First-principles data

At the r2SCAN meta-GGA level, Ag2HgSiSe4 [I-42m, #121] (+2.25% shear strain between [110] and [001]) shows an E_strain of 0.696 meV atom⁻¹ and a shear stress of 0.390 GPa. At the PET-OMat-S (machine-learned potential) level, MgCeSn [I4/mmm, #139] (+2% biaxial strain in the (100) plane) shows a softest optical mode frequency at q = 0 (negative if unstable) of 52.34 cm⁻¹. At the PET-OMat-S (machine-learned potential) level, Cs2MgSiTe4 [I-42m, #121] shows a formation energy from the elements of -0.74 eV/atom. At the r2SCAN meta-GGA level, VRh2Pt [Ama2] shows a calculated energy band gap of 0.00 eV. According to r2SCAN+rVV10, MoMnIrNi [Pmmm, #47] (remark: doubtful) has a cell volume per atom of 13.1 Å³ per atom. At the DFT (PBEsol) level, rubidium hydrogen sulfide [P21/m, #11] (remark: without LO-TO splitting) shows a top zone-centre optical mode of 2563 cm⁻¹. According to DFT (PBEsol), NaSrLaBr6 [P3, #143] has an arithmetic mean of the Voigt and Reuss shear moduli of 15.37 GPa, a polycrystalline Young's modulus (Hill) of 40.02 GPa, an elastic stiffness c11 of 50.23 GPa, an elastic stiffness c12 of 21.83 GPa and an elastic stiffness c13 of 27.56 GPa. At the PBEsol+DMFT level, NbSiC [P4/nmm, #129] shows a calculated energy band gap of 0.00 eV. At the r2SCAN meta-GGA level, MgRhGa [P-62m, #189] shows a cell volume per atom of 16.2 Å³ per atom. According to DFT (PBEsol), SnTiSi2O7 [C2, #5] has a cell volume per atom of 11.8 Å³ per atom. At the DFT (PBEsol) level, InGaAl4N3P3 [Cm, #8] shows a bulk modulus B of 118 GPa. According to MACE-MPA-0 (machine-learned potential), Mg3Ti4Al [P4/mmm, #123] (remark: doubtful: it relaxed to a cell whose proportions differ from the given one's by over 8%) has a softest optical mode frequency at q = 0 (negative if unstable) of 109.5 cm⁻¹. At the DFT-LDA level, Sc4Zn3AgSn4 [Imm2, #44] shows a density of states N(E) averaged over approximately EF ± 0.4 eV of 0.458 states/eV per atom. Experiment gives unstrained Sr2CuO3 (Immm) a volume of 14.54 Å³/atom (diffraction). At the r2SCAN meta-GGA level, Sr2CuO3 [Immm] (-1.2% biaxial strain in the (001) plane) shows a cell volume per atom of 14.2 Å³ per atom. According to HSE06 hybrid DFT, Pt3CuAl2 [P3m1, #156] has a softest optical mode frequency at q = 0 (negative if unstable) of 33.13 cm⁻¹. At the evGW0@r2SCAN level, GaAl4N5 [Immm, #71] shows a calculated energy band gap of 4.99 eV. According to HSE06+BSE, TiSiO4 [Pnc2] has an Eb (lowest direct exciton) of 0.795 eV, an excitation energy of the lowest-lying bright excitonic state of 3.730 eV and a refractive index at 589 nm including excitonic effects of 2.300. According to DFT-LDA, rutile germania [P42/mnm, #136] has an energy difference ΔE with respect to the Pa-3 phase of -196.2 meV atom⁻¹. According to DFT-LDA, LiMgH3 [R3c] (remark: doubtful: it includes the strain energy of another functional's geometry) has a formation energy from the elements of -0.40 eV/atom. At the r2SCAN meta-GGA level, LiBa4CuC2O10 [I-42m, #121] shows a softest optical mode frequency at q = 0 (negative if unstable) of 61.68 cm⁻¹. According to vdW-DF-cx, In2Al3As3P2 [Imm2, #44] (remark: doubtful: it includes the strain energy of another functional's geometry) has a formation energy from the elements of -0.37 eV/atom. According to r2SCAN+SOC, MgHg3S2Se2 [R3m, #160] has a calculated energy band gap of 0.00 eV. At the r2SCAN meta-GGA level, CdTlAs3O6 [R3, #146] shows a me* of 0.86 m_e. At the HSE06+D3 level, LaFClI [R3m, #160] shows a softest optical mode frequency at q = 0 (negative if unstable) of 78.43 cm⁻¹. At the SevenNet-0 (machine-learned potential) level, YCd2PO6 [R-3, #148] (remark: without LO-TO splitting) shows a top zone-centre optical mode of 767 cm⁻¹. At the LDA (VWN) level, MnRh2Al3 [P4/mmm, #123] (-0.75% biaxial strain in the (001) plane) shows a magnetization M of 0.36 Bohr magnetons per atom. At the PBEsol+DMFT level, ScMoV4 [F-43m] shows a maximum PM-phase persistent d-shell moment of 0.361 μB, a maximum short-time (τ = 0) d-shell moment of 1.931 μB and a QP mass enhancement of 1.252. According to r2SCAN-L, rubidium hexafluorohafnate [P-3m1, #164] has a formation energy from the elements of -3.59 eV/atom. At the HSE06 hybrid DFT level, HfRh3B [Pm-3m, #221] shows a formation energy from the elements of -1.01 eV/atom. According to r2SCAN meta-GGA, Li3NbSe2Te2 [Cmm2, #35] has a softest optical mode frequency at q = 0 (negative if unstable) of 40.32 cm⁻¹, a one-third of the trace of the high-frequency dielectric tensor of 3.786 and an isotropically averaged refractive index n(λ → ∞) of 1.946. According to DFT-LDA, indium(III) arsenate [Cmcm, #63] has a softest optical mode frequency at q = 0 (negative if unstable) of 86.96 cm⁻¹. At the r2SCAN meta-GGA level, BaNi2Al2 [C2/m, #12] shows a theoretical density of 4.749 g/cm³, an average nearest-neighbor distance of 2.537 Å, a cell parameter a of 5.851 Å, a b-axis lattice constant of 6.670 Å, a unit-cell parameter c of 5.971 Å and a cell angle beta (conventional cell) of 112.1 °.